Computed values

formula; symmetry; case; method; remark; result; measured
PtK2C2; P-3m1; -; PW91+SOC; -; calculated band gap Eg 0.68 eV; -
ZrPbO3; P4mm; -; HSE06@PBE; -; calculated Eg^dir 3.735 eV; -
GdOBr; P4/nmm; -1% (001) biaxial strain; HSE06; -; net magnetic moment μ 2.33 μB/atom; -
Cd4SSeTe2; Pm; -; rev-vdW-DF2; -; mean distance between the cadmium site and the 3 closest atoms 2.804 angstrom; -
Cd2GeSiO6; R3; -; SevenNet-0 (machine-learned potential); -; "polycrystalline shear modulus in the Voigt-Reuss-Hill approximation 46.81 GPa; polycrystalline Young's modulus (Hill) 127.3 GPa; second-order elastic constant C11 286.2 GPa; second-order elastic constant C12 136.9 GPa; second-order elastic constant C13 85.36 GPa; second-order elastic constant C33 210.2 GPa"; -
Cr2SbTe; P-6m2; -2.4% (0001) biaxial strain; LDA; -; "N(E) within ~0.2 eV of EF 0.581 states/eV per atom; average electron speed at the Fermi level 3.469 10⁵ m/s; degree of spin polarisation around EF 25.90 %; largest single-site spin moment (m_max) 3.138 Bohr magnetons"; -
bcc Au; -; -; PBE; -; average volume per atom 18.2 A^3/atom; Au (Fm-3m): volume 16.88 Å³/atom (293 K, diffraction)
Ca4PSbO; I4mm; +0.8% (001) biaxial strain; PBE+D3(BJ); -; average volume per atom 23.7 A^3/atom; -
TiZrHf2O8; Cmmm; -; PBEsol; -; calculated Eg^dir 2.649 eV; -
VFe; Pm-3m; -; PET-OMat-S (machine-learned potential); without LO-TO splitting; ω_max(Γ) 203 1/cm; -
IrNb; Pmma; -; r²SCAN; -; average volume per atom 16.0 A^3/atom; IrNb (P4/mmm): volume 15.68 Å³/atom (diffraction)
Sn4Fe3Ru; R3; -; PET-OMat-S (machine-learned potential); -; K0 81 GPa; -